## RbPbPS4 (space group P212121, orthorhombic)
r²SCAN+rVV10 results
mean atomic volume: 26.5 Å^3/atom
expt.: volume = 26.44 Å³/atom (153 K, diffraction)

## Cs2KNaSe2 (space group Ibam, orthorhombic)
r²SCAN+rVV10 results
Bader volume averaged over Cs sites: 41.5 Å3
Bader volume averaged over K sites: 21.2 Å3
Bader volume averaged over Na sites: 10.5 Å3
Bader volume averaged over Se sites: 49.4 Å3

## Sc3AlC4 (space group Immm, orthorhombic)
DFT (r2SCAN) results
Vzz at the Al nucleus: 0.75 ×10²¹ V/m²
electric field gradient asymmetry η at the aluminum nucleus: 0.92
unsigned quadrupole coupling constant (QCC) of Al: 2.65 MHz
frequency of the uppermost Al NQR line: 0.710 MHz
Vzz at the C nucleus: -0.80 ×10²¹ V/m²
electric field gradient asymmetry η at the carbon nucleus: 0.07

## Ni3GeB (space group P63/mmc, hexagonal)
DFT (r2SCAN) results
E_f: -0.20 eV atom⁻¹

## FeRhIr (space group P3m1)
DFT (r2SCAN) results
volume-normalized absorption cross section of a small nanosphere in water (400–700 nm): 9.5 μm²/μm³
volume-normalized absorption cross section of a small nanosphere in water (700–1350 nm): 2.2 μm²/μm³

## LaGdIr2P2O2 (space group P4mm, tetragonal)
DFT (r2SCAN) results
E_f: -2.15 eV atom⁻¹

## Ta5Mo4Cr (space group P4/mmm)
DFT (r2SCAN) results
real part of the dielectric constant at a wavelength of 633 nm: -1.4
Im(ε) at 633 nm: 17

## Gd2O2Se (space group P63/mmc)
DFT (r2SCAN) results
spacing between the uppermost valence band and the next one of like spin: 0.00 eV

## ZrSb (space group P63/mmc)
r²SCAN+rVV10 results
ωp: 2.50 eV
Fermi velocity vF (rms): 3.86 ×10⁵ m/s
resistivity–mean free path product (ρλ): 31.9 ×10⁻¹⁶ Ω m²
smallest intraband plasma frequency: 2.04 eV
max. plasma freq.: 2.71 eV
resistivity–mean free path product along the best axis: 28.3 ×10⁻¹⁶ Ω m²

## C10H12Nd2O14 (space group P-1, triclinic)
r²SCAN+rVV10 results
effective electron mass at 5° to the [1−1−1] direction: 22 mₑ
effective electron mass at 22° to the [111] direction: 37 mₑ

## Pd6GeBi2 (space group Immm)
DFT (r2SCAN) results
density of states at the Fermi level with spin-orbit coupling: 0.34 per eV per atom

## Sr5ZnIn4 (space group P4/mmm, tetragonal)
DFT (r2SCAN) results
remark: metallic, and in good metals electrons carry most of the heat
B/G: 1.58
longitudinal wave speed cL: 3.37 km s⁻¹
shear wave velocity: 1.98 km s⁻¹
Debye sound velocity vD: 2.19 km s⁻¹
Debye temperature (ΘD): 204 K
κ_min: 0.40 W/(m K)